In the lab, MoTe2 (P63/mmc) shows a bulk modulus of 39.4 GPa (by x-ray diffraction under pressure, on a powder). According to r²SCAN+D4, 2H-molybdenum ditelluride has a bulk modulus B of 37 GPa. According to r²SCAN, CoGe2 (cobalt digermanide) (#64) has a bulk modulus B of 145 GPa. According to r²SCAN+D4, Pt3Te (#139) has a bulk modulus B of 68 GPa. According to r²SCAN, YHf2Cu2 (#139) has a bulk modulus B of 104 GPa. According to PBEsol, MoTc2Si (#123) has a bulk modulus B of 281 GPa. At the r²SCAN level, AgCdInSiP2S2 (#113) shows a bulk modulus B of 66 GPa. At the r²SCAN level, GdSiBO5 (P31) shows a bulk modulus B of 168 GPa. At the r²SCAN level, CsHgSb (Pbca) shows a bulk modulus B of 16 GPa. According to r²SCAN, ordered AgBe3Ga0.5Al0.5O5 (#6) has a bulk modulus B of 199 GPa. At the r²SCAN level, Cs6K4Pd3Pt2C10 (C2/m) shows a bulk modulus B of 35 GPa. According to r²SCAN+rVV10, InSbSe (Pm) has a bulk modulus B of 22 GPa. According to LDA, Ta2CS2 (tantalum carbosulfide) (#166) has a bulk modulus B of 79 GPa.